Calculated properties

With revPBE, we obtain for Heusler Co2MnSi [Fm-3m] a magnetic moment of 1.2 μB/atom. In the lab, Co2MnSi (Fm-3m) shows a saturation moment per atom of 1.225 μB. Calculations on the lanthanum ruthenium phosphide LaRu4P12 [Im-3] with revPBE yield a lattice parameter a of 8.137 Å. Experiment gives LaRu4P12 (Im-3) a = 8.06 Å (filled skutterudite). With PBE, we obtain for the barium bismuth indium selenide Ba2BiInSe5 [Cmc21] an E_form of -1.2 eV/atom. With vdW-DF-cx, we obtain for the copper iron sulfide CuFeS2 [I-42d] a volume of 17 A^3/atom. Measurements on it find a volume of 18.22 Å³/atom (diffraction). Calculations on Pt2Al3 intermetallic [P-3m1] with PBEsol yield a volume of 16 A^3/atom. With MS2, we obtain for cubic CsPbCl3 [Pm-3m] an E_form of -1.6 eV/atom. Calculations on YBCO (Ba2YCu3O7) with r²SCAN+U yield a lattice parameter a of 3.834 Å, a b of 3.877 Å and a unit-cell edge length c of 11.663 Å. In experiments on it, a = 3.814, b = 3.881, c = 11.639 Å (diffraction, on the paper's own axes). With PBE+D3, we obtain for LuFe2O4 [R-3m] (remark: D3 may have made this false) an E_form of -2.0 eV/atom. With HSE06, we obtain for Li2WO3(TeO3) [P21/c] (structure relaxed at the r²SCAN level) a calculated direct gap Eg^dir of 4.92 eV. Calculations on BeSO4 [I-4] with vdW-DF-cx yield a calculated band-gap energy of 7.1 eV. Calculations on α-KHF2 [I4/mcm] with r²SCAN0 yield a lattice parameter a of 5.592 Å and a unit-cell edge length c of 6.704 Å. In experiments on it, a = 5.68, c = 6.82 Å (F5_2 type). With OFR2, we obtain for beta-brass (CuZn) an E_form of -0.1 eV/atom. Experiment gives CuZn (Pm-3m) a formation enthalpy of -23 kJ/mol. Calculations on B3 AlP (structure relaxed at the r²SCAN level) with PBE0 yield a calculated direct gap Eg^dir of 4.83 eV. Experiment gives it a smallest direct gap of 3.63 eV (zincblende, at zone centre, extrapolated to 0 K). Calculations on Th7Rh3 intermetallic [P63mc] with vdW-DF3-opt2 yield a magnetic moment of 0.0 μB/atom. With vdW-DF2, we obtain for rhombohedral Sb a shear modulus (isotropic average) of 11.1 GPa, a polycrystalline elastic modulus E of 28.2 GPa, an isotropic Poisson's ratio of 0.269, a second-order elastic constant C11 of 59.4 GPa, a second-order elastic constant C12 of 19.6 GPa and a second-order elastic constant C13 of 14.8 GPa. Measurements on it find a shear modulus of 20 GPa (trigonal), a Young's modulus of 78 GPa (293 K), a Poisson's ratio of 0.251, a C11 of 99.4 GPa (single crystal, 298 K), a C12 of 32.2 GPa (α-As type) and a C13 of 29.2 GPa (single crystal, 295 K). Calculations on the praseodymium boride PrB6 [Pm-3m] with SCAN yield a volume of 10 A^3/atom. Experiment gives it a volume of 10.00 Å³/atom (diffraction).